According to BLYP, Ag3CuNi2Sn2 (P-4m2) ([100] axis strained by +1.6%, remaining dimensions unchanged) has a DOS within ~0.2 eV of E_F of 0.457 states/eV per atom.
According to PBEsol, ordered Sc0.5Al0.5N (P4/mmm) has an electron effective mass m* of 0.20 m0.
According to SCAN, rutile HfO2 has an E − E_fluorite of -49.03 meV per atom.
At the PBE level, ordered Hf0.5Zr0.5S2 (Pc) (using the HfTiS4 cell parameters) shows a directionally averaged hole effective mass (harmonic mean) of 0.453 m0.
According to LDA, Ba3Bi2O6 (I4/mmm) (remark: doubtful: the gap is so narrow that the bands may be inverted) has a directionally averaged hole effective mass (harmonic mean) of 0.187 m0.
According to PET-OMat-S (machine-learned potential), Pt6SiGe2 (P-6) has a ΔH_f of -0.44 eV atom⁻¹.
At the optB86b-vdW level, Nb (Fm-3m) shows an average volume per atom of 18.6 Å3/atom. When Nb (Im-3m) is measured, the volume is 18.56 Å³/atom (diffraction).
According to PBE, SmCr4Si (Cmmm) has an average volume per atom of 15.3 Å3/atom.
According to r2SCAN+rVV10, SrSnNbTiO6 (F-43m) (7.5 GPa) has a DOS within ~0.2 eV of E_F of 0.243 states/eV per atom.
At the MACE-MPA-0 (machine-learned potential) level, MnFePt3Ni3 (P-4m2) (-3% biaxial strain in the (001) plane) shows an average volume per atom of 13.0 Å3/atom.
At the HSE06@PBE level, CuPt-ordered Ga0.5Al0.5As ((0001) in-plane biaxial strain of -1%) shows a calculated direct band gap of 1.477 eV.
According to PET-OMat-S (machine-learned potential), In2B2AsSb3 (Pmm2) (remark: doubtful: it relaxed to a cell whose proportions differ from the given one's by over 8%) has a modulus of rigidity (Hill average) of 12.87 GPa, an aggregate Young's modulus Y (VRH) of 35.67 GPa, an isotropic Poisson ratio (VRH) of 0.386, a hardness (Vickers, empirical estimate) of 1.943 GPa, a longitudinal wave velocity of the polycrystalline aggregate of 3.465 km/s and a transverse sound velocity v_t of the polycrystalline aggregate of 1.494 km/s.
According to vdW-DF-cx, ordered Sn0.5Si0.5O2 (P2) (remark: doubtful: it includes the strain energy of another functional's geometry) has a ΔH_f of -1.97 eV atom⁻¹.
At the PBE level, ZrSiC2 (R3m) ((0001) in-plane biaxial strain of +4.5%, no out-of-plane cell relaxation) shows an average nearest-neighbor distance of 2.028 angstrom, a smallest first-neighbour distance of carbon of 1.923 angstrom and a longest C bond length in the first coordination shell of 2.273 angstrom.
According to PBE+U, Ni2SbVO6 (R3) has an a-axis length of 5.179 angstrom and a lattice parameter c of 13.99 angstrom.
At the PBEsol level, Mn2NiGaN (P4/mmm) shows a net magnetization of 0.66 μB/atom.